1. Ga₃PAs₂(110) [C222₁], d_slab = 10.6 Å: PBEsol conduction band minimum below the vacuum level 4.09 eV
2. Ba2MnB2O6 [C2/m], (100) surface, 12.5 Å film: PBEsol+DMFT (remark: not the ground state) maximum long-time d-shell magnetic moment in the paramagnetic phase 4.861 μB, largest instantaneous d-shell magnetic moment 4.875 μB
3. Ga₃AuCa₄ [Pmm2], In atom occupying an Au lattice site, on 1 of 4 sublattice sites: SevenNet-l3i5 (machine-learned potential) (remark: doubtful: it relaxed to a cell whose proportions differ from the given one's by over 8%) substitution energy E_sub 0.86 eV
4. Pb2STe [P-1], Sb substituting for Pb (next to 4 S and 2 Te), 1 in 16: r²SCAN lattice parameter a 4.412 Å, lattice parameter b 7.497 Å, unit cell dimension c 7.719 Å, average of the 6 shortest interatomic distances from the doping site 2.939 Å, atomic volume change ΔΩ/Ω_0 -0.697 %
5. Nb₄Ti₂CN₅ [P1]: r²SCAN lattice parameter a 4.361 Å, lattice parameter b 5.363 Å, unit cell dimension c 6.188 Å
6. Mo₄S₂Se₅Te [Pm], neutral Te-on-Mo antisite defect (next to 2 S, 3 Se and 1 Te), 24-atom cell, chemical potentials of the pure elements: LDA ΔE_f 5.44 eV
7. BiAuLa [P6₃/mmc]: vdW-DF2 calculated energy gap between occupied and unoccupied states 0.000 eV
8. FeCa₃N₃(110) [Cmcm], d_slab = 12.8 Å: r²SCAN conduction band minimum below the vacuum level 2.68 eV
9. Sb₂OSSe [C2/m], 2D sheet, 2-layer-thick film: HSE06+D3 mean nearest-neighbour (NN) spacing 2.295 Å, vertical height h between the lowest and highest atoms 9.100 Å, mean layer spacing 5.508 Å
10. ErAu4 [I4/m]: HSE06 (remark: doubtful: the run may have ended in a false, metastable or unconverged electronic or spin state) net magnetic moment μ 0.51 Bohr magnetons per atom
11. SnRuCe(010) [C2/m], d_slab = 4.8 Å: HSE06 calculated band gap 0.00 eV
12. TlCs₂Cl₅ [I4mm], neutral Cs vacancy defect, 32-atom cell, chemical potentials of the pure elements: PET-OMat-S+D3(BJ) (machine-learned potential) ΔE_f 5.39 eV
13. Nb₂O₃(001) [C2/c], d_slab = 9.2 Å: r²SCAN specific surface energy 1.90 J m⁻²
14. Cu2HgO4 [I41/amd], neutral H interstitial, 28-atom cell, from the pure elements: PET-OMat-S (machine-learned potential) ΔE_f -1.22 eV
15. chalcopyrite CuBS₂, Cd atom occupying a Cu lattice site, on 1 of 10 sublattice sites: HSE06 calculated largest spacing between adjacent energy levels near the Fermi level 2.622 eV, calculated energy gap between occupied and unoccupied states 0.000 eV; vs lab value: CuBS2 (I-42d): optical gap = 3.61 eV (at an unstated temperature, by diffuse reflectance, on a powder)
16. AlB₂PAs₂(100) [Imm2], d_slab = 7.0 Å: WC (remark: doubtful: it includes the strain energy of another functional's geometry) specific surface energy 1.10 J m⁻²
17. hR24-WB3 [R-3m]: r2SCAN+SOC formation enthalpy -0.30 eV atom⁻¹
18. CeCd3 [I4/mmm]: HSE06 calculated band gap 0.00 eV
19. Sn₄NiPd [P2₁/c]: HSE06 (remark: doubtful: it includes the strain energy of another functional's geometry) formation enthalpy -0.21 eV atom⁻¹
20. MoSi2-type Ti2Pd [I4/mmm], (101) surface, 14.7 Å film: HSE06 density of states N(E) averaged over approximately E_F ± 0.2 eV 0.626 states/eV per atom
21. Bi2Se3O10 [C2/c], As substituting for Se (3-fold site), 1 in 6: DD-RSH-CAM (remark: doubtful) calculated largest spacing between adjacent energy levels near the Fermi level 3.640 eV
22. GaIn₅N₃PAs₂ [Cm]: HSE06 calculated band gap 0.00 eV
23. WGe₂ [I4/mmm], Mg atom occupying a W lattice site, on 1 of 9 sublattice sites: r²SCAN density of states N(E) averaged over approximately E_F ± 0.4 eV 0.238 states/eV per atom
24. InPtSr(010) [Pnma], d_slab = 4.5 Å: r²SCAN specific surface energy 0.72 J m⁻²
25. V₂AgNaO₄F₄ [P2/c], neutral Cu interstitial defect, 48-atom cell, chemical potentials of the pure elements: PBEsol ΔE_f 1.53 eV
26. CrMoC(112̄0) [P3m1], d_slab = 5.9 Å: PBEsol work function Φ 4.18 eV
27. SnRuMnTi(110) [F4̄3m], d_slab = 6.5 Å: LDA (remark: doubtful: it includes the strain energy of another functional's geometry) specific surface energy 2.17 J m⁻²
28. GaEu [C2/m]: BEEF-vdW calculated band gap 0.00 eV
29. Ni3InBi [P-6m2], (11-20) surface, 6.4 Å film: PBEsol density of states N(E) averaged over approximately E_F ± 0.2 eV 0.850 states/eV per atom
30. V2RhPd2 [I4/mmm], (110) surface, 5.7 Å film: HSE06 work function Φ 4.52 eV
31. Ga₃Se₂S [P3m1], Te atom occupying a Se lattice site (site 4 of 4), on 1 of 12 sublattice sites: DD-RSH-CAM calculated largest spacing between adjacent energy levels near the Fermi level 2.197 eV, calculated energy gap between occupied and unoccupied states 2.197 eV
32. Ca2MgTe3 [Immm]: r2SCAN+D3(BJ) (remark: doubtful) CBM effective mass 0.37 m₀